We ran DFT-r2SCAN on K2CdF4 [Pbam] and found that its density is 3.68 g/cm³, its energy above competing phases is 0 meV/atom and its cohesive energy is 3.67 eV/atom.
In experiments on YCo2B2 (I4/mmm), the volume is 11.84 Å³/atom (diffraction). We ran DFT-PBE on YCo2B2 [No. 139] and found that its volume is 12 Å³ per atom.
When Rb2CdBr6 [P21/c] is calculated with r2SCAN+rVV10, the net magnetic moment is 0.0 μB per atom.
We ran VASP (PBEsol with hybrid band edges) on WS2, doped with 10^20.7 cm⁻³ Ta, grown at 900 °C with anion share 0.8 (remark: an upper limit) and found that its log10 of the compensating charge per cm³ is 12.